Calculated properties

We ran DFT (PBEsol) on orthorhombic Ti2Ba3O7 [Fmm2] and found that its lattice constant a is 5.642 Å, its lattice constant b is 21.11 Å, its lattice constant c is 5.648 Å, its density is 6.119 g/cm³ and its mean distance to the nearest neighbour is 2.133 Å.

When Hf2ZrC3 [P21/m] is calculated with DFT-LDA, the density of states within about 0.4 eV of the Fermi level is 0.149 states/eV per atom.

We ran revTPSS on monoclinic Ti2TaHf3N6 [C2/m] (under biaxial strain of -4.5% in the (001) plane) and found that its calculated band gap is 0.00 eV.

When tetragonal PdHf2 [I4/mmm] is calculated with PBE+SOC, the density of states within about 0.2 eV of the Fermi level is 0.600 states/eV per atom and the mean Fermi velocity is 4.683 10⁵ m/s.

We ran DFT (PBE) on Zr2NbN3 [Immm] (+2.4% biaxial strain in the (001) plane) and found that its density of states within about 0.2 eV of the Fermi level is 0.380 states/eV per atom, its energy relative to the unstrained cell is 18.99 meV/atom and its mean in-plane stress, positive in tension is 10.66 GPa.

We ran DFT-LDA on monoclinic VInN2Cl2 [Cm] and found that its lowest optical phonon at the zone centre (negative if imaginary) is 66.44 cm⁻¹.

When hexagonal SnLiSr [P6_3/mmc] (under biaxial strain of +1.5% in the (0001) plane, other dimensions fixed) is calculated with PBEsol+SOC (remark: doubtful), the density of states within about 0.4 eV of the Fermi level is 0.222 states/eV per atom.

We ran SevenNet-l3i5 (machine-learned potential) on hexagonal zirconium monosulfide (ZrS) [P6_3/mmc] and found that its volume is 17.9 Å³ per atom. In experiments on ZrS (P4/nmm), the volume is 19.88 Å³/atom (diffraction).